crystal & space group & case & theory & remark & result & lab value \\
\hline
Pb2SSe & - & two-dimensional (2D) nanosheet & HSE06@PBE & - & calculated direct gap Eg,dir 1.810 eV & - \\
triclinic C38H40Cl6N6O2S2 & P-1 & at 2 GPa & r²SCAN+D3(BJ) & doubtful: the cell isn't fully relaxed & calculated direct gap Eg,dir 0.676 eV & - \\
2H-cuprous aluminate & P63/mmc & +1% equibiaxial strain in (10-10) & HSE & - & calculated direct gap Eg,dir 3.974 eV; total energy per atom referenced to zero strain 2.792 meV atom⁻¹; average in-plane stress (tensile positive) 4.596 GPa & - \\
rhombohedral magnesium cyanamide & R-3m & [0001] axis strained uniaxially by -1% & rev-vdW-DF2 & - & calculated direct gap Eg,dir 4.516 eV & - \\
trigonal In4Al2P5As & P3m1 & +0.8% equibiaxial strain in (0001) & HSE & - & calculated direct gap Eg,dir 1.560 eV; harmonic mean of the directional hole effective masses 0.274 m_e; total energy per atom referenced to zero strain 1.496 meV atom⁻¹; average in-plane stress (tensile positive) 1.223 GPa & - \\
tetragonal BaLa2ZnS5 & I4/mcm & - & HSE & - & calculated direct gap Eg,dir 2.348 eV & - \\
trigonal Ga3AlPAs3 & P3m1 & +1% equibiaxial strain in (10-10) & HSE & - & calculated direct gap Eg,dir 1.669 eV & - \\
Hf2Sn3S2Se8 & P3m1 & +4.5% biaxial strain in the (0001) plane & HSE06+D3 & - & calculated direct gap Eg,dir 1.515 eV; total energy per atom referenced to zero strain 41.53 meV atom⁻¹; average in-plane stress (tensile positive) 5.349 GPa & - \\
chalcopyrite MgSiP2 & I-42d & -1.5% uniaxial strain along [110] & GW (G0W0@r²SCAN) & - & calculated direct gap Eg,dir 2.264 eV & unstrained MgSiP2 (chalcopyrite, I-42d): band gap 2.34 eV (UV-vis-NIR transmittance) \\
Pb3Cd2S5 & I4/mmm & +1.5% biaxial strain in the (100) plane & r²SCAN+rVV10 & - & calculated direct gap Eg,dir 0.899 eV & - \\
orthorhombic hafnium trisulfide & Cmcm & ε_biax = +2% in the (010) plane, all other strains zero & HSE06+D3 & - & calculated direct gap Eg,dir 1.910 eV; total energy per atom referenced to zero strain 7.416 meV atom⁻¹; average in-plane stress (tensile positive) 2.885 GPa & HfS3 (monoclinic ZrSe3-type, P21/m): smallest direct gap 2.3 eV (nanostructure, UV-vis-NIR absorption) \\
TiTcPtAl & F-43m & - & HSE & - & calculated direct gap Eg,dir 0.725 eV & - \\
In4AlN5 & Cm & -1.5% biaxial strain in the (001) plane, other dimensions held & MS0 & - & calculated direct gap Eg,dir 0.358 eV & - \\
triclinic C10H10Cl2CdN6O2 & P-1 & at 1 GPa & HSE06+D3(BJ) & - & calculated direct gap Eg,dir 3.745 eV & - \\
orthorhombic barium disilicide & Pnma & +1.5% equibiaxial strain in (010) & B1WC & - & calculated direct gap Eg,dir 1.718 eV & BaSi2 (Pnma): smallest direct gap 1.39 eV (film, 500 nm, 295 K, direct absorption edge from photocurrent spectrum) \\
TeI4 & I41/amd & +1.5% uniaxial strain along [001] & rev-vdW-DF2 & - & calculated direct gap Eg,dir 1.400 eV & - \\